CuSnGeO5 in No. 15 by PBEsol+SOC -> largest local magnetic moment (spin contribution) 0.585 μB, largest single-atom μ_orb (magnitude) 0.048 μB
C30H15IN9 in No. 1 by rVV10 -> largest local magnetic moment (spin contribution) 0.058 μB
LaIrSbO6 in No. 149, -4.5% equibiaxial strain in (0001) by HSE12s -> largest local magnetic moment (spin contribution) 0.682 μB
MnRh2S4 in No. 227 by LDA (VWN) -> largest local magnetic moment (spin contribution) 3.803 μB
CoSnF6 in No. 87, opposite spins on successive (110) layers by HISS -> largest local magnetic moment (spin contribution) 2.744 μB
GdLiS2 in No. 166 by revPBE0 -> largest local magnetic moment (spin contribution) 6.857 μB
InCr4NiSe8 in No. 216 by HSE06 (remark: doubtful) -> largest local magnetic moment (spin contribution) 3.210 μB
perovskite KNiF3 by PBEsol -> largest local magnetic moment (spin contribution) 1.500 μB; vs measured: ordered moment = 2.2 μB (perovskite, for Ni)
MnIr3Al2 in No. 164, magnetic configuration: parallel by LDA -> largest local magnetic moment (spin contribution) 3.283 μB
V5Te4 in No. 87, under an applied pressure of 1.5 GPa by HSE06 (remark: doubtful) -> largest local magnetic moment (spin contribution) 2.532 μB
CoCrS2Br2, 2D form, uniaxially strained by +1% along a shortest lattice vector by HSE06 -> largest local magnetic moment (spin contribution) 2.806 μB
RbNaRhF6 in No. 149 by HISS -> largest local magnetic moment (spin contribution) 0.726 μB
MgV2P2O10 in No. 12 by LDA+U -> largest local magnetic moment (spin contribution) 1.018 μB
C4H8CuN2O4 in No. 14 by vdW-DF-cx -> largest local magnetic moment (spin contribution) 0.571 μB
Ba2CrNbO6 in No. 225, +0.8% uniaxial deformation along [111] by r²SCAN+rVV10 (remark: not the ground state) -> largest local magnetic moment (spin contribution) 2.758 μB
C6H14Cl4CoP2 in No. 14 by B1WC -> largest local magnetic moment (spin contribution) 2.559 μB
Ba2MnO3 in No. 164 by rMS-RPBEl -> largest local magnetic moment (spin contribution) 4.546 μB
C6H14CuN4O12 in No. 2 by HSE06+D3(BJ) -> largest local magnetic moment (spin contribution) 0.793 μB
MgV2O5 in No. 63, +2.4% [001] uniaxial strain, lateral dimensions fixed by HSE06 -> largest local magnetic moment (spin contribution) 1.033 μB
MnC2N2S2 in C2/m, spins 120° spiral by B3PW91 -> largest local magnetic moment (spin contribution) 4.451 μB, energy relative to the ferromagnetically initialized state -37.27 meV per Mn atom; vs measured: MnC2N2S2 (C2/m): ordered moment = 4.02 μB (for Mn, at 1.5 K, by neutron diffraction, on a powder)
TlCrO2Cl2 in No. 25, moments aligned ferromagnetically by HSE06 -> largest local magnetic moment (spin contribution) 2.672 μB
cubic perovskite KMnCl3, -1% equibiaxial strain in (111) by SCAN+rVV10 -> largest local magnetic moment (spin contribution) 4.463 μB; vs measured: unstrained KMnCl3 (α, Pnma): ordered moment = 4.6 μB (for Mn)
CsUAuSe3 in Cmcm by PBEsol (remark: doubtful: the result may have an error that comes from the set-up or the analysis) -> largest local magnetic moment (spin contribution) 1.915 μB
CeVO4 in No. 88 by PBEsol -> largest local magnetic moment (spin contribution) 0.670 μB
Y2MnZrS6 in R3, +1.6% biaxial strain in the (10-10) plane by HSE06 -> largest local magnetic moment (spin contribution) 4.521 μB, elastic strain energy 3.462 meV atom⁻¹, half-trace of the in-plane stress tensor (compression negative) 1.568 GPa
TmCsTe2 in R-3m by HSE06 -> largest local magnetic moment (spin contribution) 1.987 μB
RuGe3O8 in No. 71, lattice fixed to that of RuIr3O8 by r2SCAN -> largest local magnetic moment (spin contribution) 1.506 μB
MoO2 in No. 205 by HSE06 -> largest local magnetic moment (spin contribution) 1.933 μB
MnAs2O6 in P-31m by MS2 -> largest local magnetic moment (spin contribution) 4.566 μB
Ba2LaRuO6 in No. 148, +1.6% [1-100] uniaxial strain, lateral dimensions fixed by PBEsol -> largest local magnetic moment (spin contribution) 1.504 μB, elastic strain energy 2.066 meV atom⁻¹, uniaxial stress (+ tensile, − compressive) 2.947 GPa; vs measured: unstrained Ba2LaRuO6 (P-1): ordered moment = 1.96 μB (powder, for Ru, neutron diffraction)
Sr3HfMn2O9 in No. 164 by LDA+U -> largest local magnetic moment (spin contribution) 2.909 μB
ScCuF6 in No. 166 by PBEsol+SOC -> largest local magnetic moment (spin contribution) 1.053 μB, largest single-atom μ_orb (magnitude) 0.085 μB